Au4 Mg3 (Immm, orthorhombic); SevenNet-l3i5 (machine-learned potential); volume per atom 18 Å³/atom
Cl4 I2 Na2 Sn1 (I4/mmm, tetragonal); MACE-MPA-0 (machine-learned potential) (remark: without LO-TO splitting); top zone-centre optical mode 300 cm-1
carbon ditelluride (Pbcn, orthorhombic); r²SCAN+rVV10; volume per atom 34 Å³/atom
Cu2 In1 Y2 (P4/mbm, tetragonal), uniaxial strain ε = +2.4% along [110]; r2SCAN; DOS near EF (about ±0.2 eV) 0.733 states/eV per atom; tension-positive uniaxial stress 1.865 GPa
Cd5 Hg2 S7 (R3m, rhombohedral); HSE06; calculated direct band gap 1.382 eV
Ag1 Ni1 Pt2 Si4 (Pm, monoclinic); LAK; DOS near EF (about ±0.2 eV) 0.304 states/eV per atom
Cu1 Ga1 O3 S1 Sr2 (P4/nmm, tetragonal), applied [001]–[110] shear of +5.4%; HSE06; calculated energy band gap 2.0 eV; vs experiment: unstrained Cu1 Ga1 O3 S1 Sr2 (P4/nmm): band gap = 2.43 eV (powder, diffuse reflectance)
Al1 As1 Ga1 P1 (Pmm2, orthorhombic), +2.25% (100) biaxial strain, out-of-plane dimension fixed; PBEsol; mean NN distance 2.426 angstrom; smallest first-neighbour distance of gallium 2.407 angstrom; longest Ga bond length in the first coordination shell 2.482 angstrom
Ag1 Fe2 Mg3 (P4/mmm, tetragonal); MACE-MPA-0 (machine-learned potential); polycrystalline shear modulus in the Voigt-Reuss-Hill approximation 35.87 GPa; isotropic Young's modulus in the Voigt–Reuss–Hill (VRH) scheme 92.45 GPa; second-order elastic constant C11 143.0 GPa; second-order elastic constant C12 29.40 GPa; second-order elastic constant C13 56.67 GPa; second-order elastic constant C33 90.18 GPa
Co1 Ni1 P4 W2 (P-3m1, trigonal); r2SCAN; volume per atom 13 Å³/atom
Mn5Ru (Amm2); r2SCAN; density ρ 9.466 g/cm³; mean NN distance 2.441 angstrom; unit-cell parameter a 4.013 angstrom; unit-cell edge length b 2.534 angstrom; lattice parameter c 12.96 angstrom; average distance from the Ru site to its 12 nearest neighbors 2.525 angstrom
Bi2 Mg7 (P-31m, trigonal), lattice parameters set to In7Bi2 values; HLE17 (remark: doubtful); DOS near EF (about ±0.2 eV) 0.648 states/eV per atom
Ba4Zn2N2AsP (Pm); PBEsol+D3(BJ) (remark: doubtful: it includes the strain energy of another functional's geometry); ΔEf -0.9 eV per atom
defect chalcopyrite HgIn2Te4; r2SCAN; ΔEf -0.4 eV per atom
Hf2 Nb1 Se3 Te3 (P3m1, trigonal), (0001) biaxial strain, ε = +1%; r²SCAN+rVV10; unit-cell parameter a 3.793 angstrom; lattice parameter c 19.55 angstrom; density ρ 7.291 g/cm³; mean NN distance 2.746 angstrom; smallest first-neighbour distance of selenium 2.644 angstrom; longest Se bond length in the first coordination shell 2.677 angstrom
Pd2 Pt1 V3 (P4/mmm, tetragonal); LDA; calculated energy band gap 0.0 eV